DFT results

lutetium platinum silicide (LuPt2Si2) in P4/nmm, hafnium atom occupying a lutetium lattice site (Hf_Lu), 1/8 substitution by DFT-HSE06 (remark: doubtful: it includes the strain energy of another functional's geometry) -> substitutional energy 1.16 eV
intermetallic CoAl(11-20) slab in P3m1, film 4.0 angstroms in thickness by DFT-HSE06 (remark: doubtful: it includes the strain energy of another functional's geometry) -> surface formation energy 1.55 J/m²
Ti2TaFe in P4/mmm, (110) surface, 10.5 Å film by DFT-HSE06 (remark: doubtful: it includes the strain energy of another functional's geometry) -> surface formation energy 2.51 J/m²
Ca2SnBiO6 in R3, neutral Bi-on-Ca antisite (site 2 of 2), 30-atom cell by mBEEF -> mean density of states in a window of roughly ±0.4 eV centred on EF 0.107 states/eV per atom
MgIn2As2 in P63/mmc, (10-10) surface, 10.5 Å film by HSE12s -> E_vac − EF 5.03 eV
yttrium zirconium oxide (Y2Zr2O7) in C2/m by DFT-HSE06 -> separation of the closest pair of atoms 1.947 Å
intermetallic V2MoIr in Fm-3m by DFT-r2SCAN -> mean density of states in a window of roughly ±0.4 eV centred on EF 1.079 states/eV per atom
MoOCl3 in C2, neutral chlorine-site vacancy (V_Cl) (site 1 of 3), 30-atom simulation cell, with respect to the elemental phases by rVV10 -> defect formation enthalpy ΔHf 2.92 eV
SrGaNbO5 in C2/c by SevenNet-0 (machine-learned potential) -> cell volume per atom 14.2 Å³/atom
calcium oxide (CaO2) in C2/c, yttrium atom occupying a calcium lattice site (Y_Ca), Y doping level: 25% by DFT-r2SCAN -> length of lattice vector a 7.380 Å, cell parameter along the b axis 3.544 Å, lattice constant c 6.758 Å, doped-site bond distance d_avg, averaged over the 8 nearest neighbours 2.350 Å, relative change in mean atomic volume 2.018 %
ScHfZr2N4 in P2/m, neutral C interstitial, 32-atom cell by DFT-PBEsol -> mean density of states in a window of roughly ±0.4 eV centred on EF 0.256 states/eV per atom
Rh3GeBi2 in Cmc2_1 by DFT-r2SCAN -> theoretical band gap Eg 0.00 eV
ScAl2N3 in P3m1, neutral Al vacancy (site 1 of 4), 48-atom cell by optPBE-vdW (remark: doubtful: the moment doesn't fit the electron count, so bands are partly filled on this k-mesh) -> net μ_spin per cell 1.201 μB, largest single-site spin moment (m_max) 0.212 μB
magnesium iridium cadmium silicide (Mg3Ir2CdSi2) in Cm by optPBE-vdW -> mean density of states in a window of roughly ±0.4 eV centred on EF 0.221 states/eV per atom
intermetallic Ti2NiAl in P4/mmm by r2SCAN+rVV10 -> mean density of states in a window of roughly ±0.4 eV centred on EF 1.016 states/eV per atom
intermetallic Ag2CuAl4 in R3m, tin atom occupying an aluminum lattice site (Sn_Al) (next to 3 Ag, 6 Al and 3 Cu), 1/16 substitution by SOGGA -> mean density of states in a window of roughly ±0.4 eV centred on EF 0.342 states/eV per atom
strontium silicide (SrSi6) in Cmcm, nickel atom occupying a silicon lattice site (Ni_Si) (site 2 of 3), 1/36 substitution by r2SCAN+rVV10 -> mean density of states in a window of roughly ±0.4 eV centred on EF 0.276 states/eV per atom
lithium zirconium selenide (LiZrSe2) in P-3m1, (11-20)-oriented surface, film 11.0 angstroms in thickness by DFT (LDA) -> mean density of states in a window of roughly ±0.2 eV centred on EF 0.493 states/eV per atom
tetradymite (Bi2Te2S) in R-3m, Mg substituting for Bi, 1 in 14 by HSE06+D3(BJ) -> theoretical width of the largest electronic gap close to EF 0.671 eV, theoretical electronic gap between occupied and empty levels 0.000 eV; vs expt.: undoped Bi2Te2S (R-3m): band gap 0.22 eV (polycrystal, from the Seebeck coefficient against temperature)
RbSbF3Br in P-1, phosphorus atom occupying an antimony lattice site (P_Sb), 1/6 substitution by DFT-HSE06 -> length of lattice vector a 4.679 Å, cell parameter along the b axis 7.952 Å, lattice constant c 8.901 Å, doped-site bond distance d_avg, averaged over the 3 nearest neighbours 1.592 Å, relative change in mean atomic volume 0.761 %
Hg4N2ICl in P6_3/mmc by PET-OMat-S (machine-learned potential) -> Voigt–Reuss–Hill shear modulus 15.42 GPa, Young's modulus (Voigt–Reuss–Hill average) 41.63 GPa, elastic tensor component C11 64.19 GPa, elastic tensor component C12 31.23 GPa, elastic tensor component C13 35.27 GPa, elastic tensor component C33 90.06 GPa
intermetallic Mg14InBi in P-6m2, neutral indium self-interstitial (In_i), 48-atom simulation cell, with respect to the elemental phases by DFT-HSE06 (remark: doubtful: it includes the strain energy of another functional's geometry) -> defect formation enthalpy ΔHf 1.83 eV
scandium ruthenium germanide (Sc6Ru5Ge) in Immm by DFT-PBEsol -> mean density of states in a window of roughly ±0.4 eV centred on EF 0.457 states/eV per atom
strontium osmium oxide (SrOs2O6) in P-31m, (10-11)-oriented surface, film 13.6 angstroms in thickness by r2SCAN+D3(BJ) -> E_vac − EF 4.35 eV